DFT results

[DFT-PBEsol] Zn2Mg3Ca3 [P-62m] (remark: without LO-TO splitting): highest optical phonon frequency at Γ = 209 cm^-1
[DFT-PBEsol] Pb2AlNbO6 [P4/mmm] (remark: without LO-TO splitting): highest optical phonon frequency at Γ = 716 cm^-1
[DFT-HSE06] Ba4PBiO [I4mm], +0.75% shear strain between [100] and [001] (remark: without LO-TO splitting): highest optical phonon frequency at Γ = 285 cm^-1
[DFT-r2SCAN] Ba2PSbO6 [Fm-3m] (remark: without LO-TO splitting): highest optical phonon frequency at Γ = 693 cm^-1
[DFT-r2SCAN] Sn2Ni3Cu3 [Fmmm], +3% (100) biaxial strain, out-of-plane dimension fixed (remark: without LO-TO splitting): highest optical phonon frequency at Γ = 215 cm^-1
[DFT-PBEsol] ThSiSe [I4/mmm], +4.5% [110]/[001] shear strain (remark: without LO-TO splitting): highest optical phonon frequency at Γ = 308 cm^-1
[DFT-r2SCAN] hcp Ag [P6_3/mmc], (11-20) in-plane biaxial strain of -2% (remark: without LO-TO splitting): highest optical phonon frequency at Γ = 174 cm^-1
[BEEF-vdW] AuNiIn [F-43m], on the lattice of AuAgIn (remark: without LO-TO splitting): highest optical phonon frequency at Γ = 102 cm^-1
[DFT-r2SCAN] CaTa2O6 [C2/m] (remark: without LO-TO splitting): highest optical phonon frequency at Γ = 863 cm^-1
[DFT-HSE06] InY3N [Pm-3m] (remark: without LO-TO splitting): highest optical phonon frequency at Γ = 407 cm^-1
[DFT-r2SCAN] PtZnC4N4 [P42/mcm] (remark: without LO-TO splitting): highest optical phonon frequency at Γ = 2292 cm^-1
[PET-MAD-S 1.6 (machine-learned potential)] AlWNbTi [P4mm] (remark: without LO-TO splitting): highest optical phonon frequency at Γ = 303 cm^-1
[DFT-r2SCAN] chalcopyrite ZnGeP2, (110) in-plane biaxial strain of +1% (remark: without LO-TO splitting): highest optical phonon frequency at Γ = 386 cm^-1; vs measured: unstrained ZnGeP2 (I-42d): highest zone-centre phonon 399 cm⁻¹ (optical phonon spectroscopy)
[DFT-HSE06] CdScCsF6 [P312] (remark: without LO-TO splitting): highest optical phonon frequency at Γ = 480 cm^-1
[PET-OMat-S (machine-learned potential)] SnCaPb2Te4 [P2/m] (remark: without LO-TO splitting): highest optical phonon frequency at Γ = 157 cm^-1
[DFT-PBEsol] ordered Sn0.125Si0.875C [F-43m] (remark: without LO-TO splitting): highest optical phonon frequency at Γ = 830 cm^-1